DFT results

With r2SCAN+rVV10, we obtain for Cr23C6 in Fm-3m a volume of 10 Å³/atom. When it is measured, the volume is 10.41 Å³/atom (diffraction).
Calculations on MoSi2-type CuHf2 with MS2 yield a volume of 18 Å³/atom. Experiment gives it a volume of 18.64 Å³/atom (diffraction).
Calculations on GdFe3(BO3)4 in R32 with LAK yield a bulk modulus of 171 GPa.
With B3LYP, we obtain for Ru2TiSi in Fm-3m a volume of 14 Å³/atom.
With SCAN, we obtain for rock salt LaP a lattice constant a of 6.065 Å. As measured, it has a = 6.02 Å (cubic).
Calculations on Ag2In2GeSe6 in Cc with RPBE yield a lattice constant a of 13.295 Å, a lattice constant b of 7.853 Å, a lattice constant c of 13.259 Å and a cell angle β of 108.75 degrees. In experiments on it, a = 12.692, b = 7.492, c = 12.644 Å (on the paper's own axes).
With RPBE, we obtain for rock salt LiCl in Fm-3m a volume of 18 Å³/atom. In experiments on LiCl (Fm-3m), the volume is 17.00 Å³/atom (diffraction).
With GGA-PBEsol, we obtain for wolframite-type WMnO4 an elastic constant C33 of 273 GPa, an elastic constant C44 of 69.1 GPa and an elastic constant C66 of 46.3 GPa.
With rVV10, we obtain for Al2Fe3Si4 in Cmcm a spin moment of Fe of 0.00 μB.
With revTPSS, we obtain for tetragonal PtS a formation energy of -0.2 eV/atom. In experiments on it, the formation enthalpy is -20.18 kcal/mol (298 K).
With G0W0 from HSE06, we obtain for Mo3Zn2O8 in P6_3mc (r2SCAN+U relaxed structure) a computed least direct gap of 3.33 eV. In experiments on Mo3Zn2O8 (P63mc), the smallest direct gap is 1.9 eV (single crystal, photoelectrochemical photocurrent spectrum).
Calculations on monoclinic GaTlSe2 with r2SCAN+D4 yield a computed band gap of 1.8 eV. In experiments on it, the band gap is 1.93 eV.
Calculations on anti-CdCl2-type Y2C with revPBE+D3 yield a lattice constant a of 3.570 Å and a lattice constant c of 18.020 Å. Measurements on Y2C (R-3m) find a = 3.625, c = 17.964 Å (diffraction).
Calculations on hexagonal GaPtMn with r²SCAN yield a formation energy of -0.7 eV/atom.
Calculations on NbAlCa2O6 in P2_1/c with PBE0 yield a volume of 11 Å³/atom.
Calculations on CsOs2O6 in Fd-3m with HSEsol yield a volume of 14 Å³/atom.
With BLYP, we obtain for Mo3Ni2O8 in P6_3mc (remark: in its own antiferromagnetic order) a magnetic moment of 0.0 μB/atom.
Calculations on zabuyelite (Li2CO3) in C2/c with r2SCAN0 yield a formation energy of -2.1 eV/atom. In experiments on it, the formation enthalpy is -1215.9 kJ/mol, or -2.1003 eV/atom (298 K).
With HSEsol, we obtain for InBa2SbSe5 in Cmc2_1 a computed band gap of 1.4 eV. When InBa2SbSe5 (Cmc21) is measured, the band gap is 1.92 eV (powder).
With revTPSS, we obtain for Ru2USi2 in I4/mmm a spin moment of U of 1.83 μB. As measured, Ru2USi2 (I4/mmm) has an ordered moment of 0.03 μB (for U, approximate saturation moment).
With RPBE, we obtain for InPS4 in I-4 a computed least direct gap of 2.47 eV. In experiments on InPS4 (I-4), the band gap is 3.44 eV.
Calculations on hcp Sc with r²SCAN yield a cohesive energy of 4.03 eV per atom. Experimentally, Sc (P63/mmc) has a cohesive energy of 377.8 kJ/mol.
Calculations on Tl2Hg3Te4 in C2/c with optB88-vdW yield a volume of 34 Å³/atom. When it is measured, the volume is 31.42 Å³/atom (293 K, diffraction).
Calculations on ilmenite BiNaO3 with HSE yield a computed least direct gap of 2.87 eV.
Calculations on hexagonal InGaO3 in P63/mmc with rev-vdW-DF2 yield a formation energy of -1.8 eV/atom.
Calculations on ZrSeS in P3m1 with revPBE+D3 yield a volume of 22 Å³/atom.
Calculations on rhombohedral Sb in R-3m with revPBE yield a volume of 33 Å³/atom. When Sb (R-3m) is measured, the volume is 30.20 Å³/atom (diffraction).
Calculations on Mn15Si26 in I-42d with RPBE yield a volume of 12 Å³/atom. In the lab, it shows a volume of 12.18 Å³/atom (diffraction).
With r2SCAN0, we obtain for inverse spinel NiFe2O4 in Imma (remark: in the model cell's axes, which needn't be the real crystal's) an elastic constant C11 of 350 GPa, an elastic constant C12 of 135 GPa, an elastic constant C13 of 163 GPa, an elastic constant C33 of 297 GPa, an elastic constant C44 of 96.2 GPa and an elastic constant C66 of 66.6 GPa.
With PBE0, we obtain for rock salt LaN a computed band gap of 1.4 eV.
With r2SCAN+D3, we obtain for Mg2Si in Fm-3m a static dielectric constant of 19. Experiment gives it a static permittivity of 20 (300 K, quoted from Madelung's handbook).
Calculations on rock salt LaTe in Fm-3m with r2SCAN+rVV10 yield a lattice constant a of 6.462 Å. In experiments on it, a = 6.41 Å (rock-salt).